h-DyMnO3: theory against experiment

Lattice constant a
- calculated, PBE+U: 6.222 Å
- expt.: 6.189 Å (hexagonal, powder XRD)
- expt.: 6.182 Å (hexagonal)
- expt.: 6.182 Å (diffraction)

Lattice constant c
- calculated, PBE+U: 11.54 Å
- expt.: 11.453 Å (diffraction)
- expt.: 11.45 Å (hexagonal)

Volume
- calculated, r2SCAN+U: 12.42 Å³/atom
- calculated, PBE+U: 12.9 Å³/atom
- calculated, DFT-r2SCAN: 12.33 Å³/atom
- expt.: 12.64 Å³/atom (diffraction)